C16H18CuO10 (P-1): theory against experiment

### Volume
| source | value | notes |
|---|---|---|
| r²SCAN+rVV10 | 9.02 Å³/atom | calculated |
| experiment | 9.82 Å³/atom | 293 K, diffraction |